Computed values

At the HSE06 with spin-orbit coupling level, 2H delafossite AuAlO2 shows a calculated electronic band gap of 1.7 eV.
At the HSE06 level, LaF3 (space group Pnma) shows a calculated electronic band gap of 9.8 eV. Measurements on LaF3 (P-3c1) find a band gap of 11.2 eV (at an unstated temperature).
At the DD-r2SCANH with spin-orbit coupling level, CuZnScO3 (space group R3m) shows a calculated electronic band gap of 3.5 eV.
According to an optimally tuned hybrid with spin-orbit coupling, InAsO4 (space group Cmcm) has a calculated electronic band gap of 4.7 eV.
At the HSE06 level, GaGe2As (space group Pmn2_1) shows a calculated electronic band gap of 0.9 eV.
According to r2SCAN, CaCu3Ti2Ta2O12 (space group Pn-3) has a calculated electronic band gap of 0.0 eV.
According to HSE06, RbSr5Cr8P8 (space group P4/mmm) has a calculated electronic band gap of 0.0 eV.
At the G0W0 with spin-orbit coupling level, ZnAl4As2Se4 (space group C222) shows a calculated electronic band gap of 3.0 eV.
At the r2SCAN level, Ca7BeNb8F48 (space group P1) shows a calculated electronic band gap of 0.1 eV.
At the HSE06 level, TlSr2RhNb2O9 (space group P-3m1) shows a calculated electronic band gap of 2.9 eV.
According to r2SCAN, RbHf2B6 (space group Pbcm) has a calculated electronic band gap of 0.0 eV.
At the HSEsol level, Ca7BeZn16Sb16 (space group P3m1) shows a calculated electronic band gap of 0.0 eV.
According to HSE06, wurtz-stannite Ag2CdSiS4 has a calculated electronic band gap of 2.2 eV. In the lab, Ag2CdSiS4 (Pmn21) shows a band gap of 2.56 eV (powder, diffuse reflectance).
According to LDA, Sr2LaCu2ZnSi3 (space group Cmcm) has a calculated electronic band gap of 0.0 eV.
According to HSE06, Rh5CuIn6 (space group P-3m1) has a calculated electronic band gap of 0.0 eV.
According to r2SCAN+rVV10, LiPt2Al (space group I4/mmm) has a calculated electronic band gap of 0.0 eV.
According to r2SCAN, BaSc2Te4 (space group Pnma) has a calculated electronic band gap of 0.7 eV.
At the r2SCAN level, Ir5Si4 (space group P2_1/m) shows a calculated electronic band gap of 0.0 eV.
According to G0W0 with spin-orbit coupling, Mg4PoSe3 (space group P-6m2) has a calculated electronic band gap of 0.8 eV.
According to r2SCAN+rVV10, TiNb2S9 (space group P2_1/m) has a calculated electronic band gap of 0.4 eV.
At the r2SCAN level, Li17MnHfTa17O36 (space group Cm) shows a calculated electronic band gap of 1.8 eV.
At the HSE06 level, NaHf2N3 (space group P-3m1) shows a calculated electronic band gap of 3.0 eV.
At the HSE06 level, PbIn2O5 (space group Cmcm) shows a calculated electronic band gap of 1.6 eV.
According to HSE06, EuAg3MgIr3(SO4)8 (space group C2/m) has a calculated electronic band gap of 1.8 eV.
At the HSE06 level, Mg4Sc5In3S16 (space group P2) shows a calculated electronic band gap of 2.9 eV.
According to r2SCANh, GaHfSe3 (space group P-3m1) has a calculated electronic band gap of 1.2 eV.
According to DD-RSH-CAM with spin-orbit coupling, La2SiO4Te (space group Pbcm) has a calculated electronic band gap of 3.5 eV.
According to HSE06, YBiAl2O6 (space group Pmc2_1) has a calculated electronic band gap of 4.5 eV.
According to r2SCAN+rVV10, Al4Sb2Te3 (space group Imm2) has a calculated electronic band gap of 1.2 eV.
According to DD-r2SCANH, LiCa2Mg2AlN4 (space group C2/m) has a calculated electronic band gap of 4.2 eV.
According to HSE06, Ti8Sn15TeO48 (space group Cm) has a calculated electronic band gap of 2.2 eV.
According to r2SCAN, CaBi2O6 (space group P321) has a calculated electronic band gap of 1.0 eV.